Benchmark for Fe2P-type Mn2P (P-62m)

Density: calculated: r2SCAN+rVV10 6.36 g/cm³; r2SCAN meta-GGA 6.27 g/cm³ | expt.: 6.32 g/cm³ (Fe2P type); 6.33 g/cm³; 6.333 g/cm³ (X-ray)
Band gap: calculated: r2SCAN meta-GGA 0.00 eV; r2SCAN+rVV10 0.00 eV | expt.: 0 eV (a metal, no gap)
Volume: calculated: r2SCAN meta-GGA 12.44 Å³/atom; r2SCAN+rVV10 12.26 Å³/atom | expt.: 12.26 Å³/atom (diffraction)